Calculated properties

crystal & space group & case & theory & result & observed \\
\hline
BInP2 & R3m & substitutional Se impurity at the P site (SeP) (4-fold site), 1 in 14 & GGA-PBE & lattice parameter along the a axis 3.665 Å; lattice constant c 19.19 Å; average distance from the dopant site to its nearest neighbor 2.085 Å; relative change in volume per atom 0.408 % & - \\
CaF2Na2O & P4/mmm & - & GGA-PBE & lattice parameter along the a axis 4.709 Å; lattice constant c 4.595 Å & - \\
Heusler Fe2MnSi & - & - & LDA & lattice parameter along the a axis 5.469 Å; crystallographic density Dx 7.905 g/cc; mean distance to the closest neighbouring atom 2.368 Å; minimum interatomic distance 2.368 Å & a = 5.685 Å (polycrystal, 295 K, X-ray diffraction) \\
KF & Fm-3m & - & GGA-PBEsol & lattice parameter along the a axis 5.306 Å; crystallographic density Dx 2.583 g/cc; mean distance to the closest neighbouring atom 2.653 Å; minimum interatomic distance 2.653 Å & a = 5.347 Å (298 K), density = 2.48 g/cm³ (cubic, 298 K) \\
Mg2N4SiSn & C2 & - & GGA-PBE & lattice parameter along the a axis 10.14 Å; b 4.743 Å; lattice constant c 9.368 Å & - \\
Se4TaW & P-6m2 & substitutional In impurity at the W site (InW), 1 in 4 & PBE+D3(BJ) & lattice parameter along the a axis 3.427 Å; lattice constant c 12.60 Å; average bond length at the dopant site (6 nearest neighbors) 2.700 Å; relative change in volume per atom 3.633 % & - \\
Ga3InTe4 & P3m1 & substitutional Cl impurity at the Te site (ClTe) (site 4 of 4), under +2% of biaxial strain in the (0001) plane, 6.25% Cl & PBE+D3(BJ) & lattice parameter along the a axis 4.216 Å; lattice constant c 16.42 Å; average bond length at the dopant site (3 nearest neighbors) 2.666 Å; relative change in volume per atom -0.436 % & - \\
MgZnO2 & Cm & Fe substituting for Zn (site 2 of 4), 12.5% Fe & GGA-PBE & lattice parameter along the a axis 21.67 Å; b 3.310 Å; lattice constant c 5.693 Å; average bond length at the dopant site (4 nearest neighbors) 2.002 Å; relative change in volume per atom 0.241 % & - \\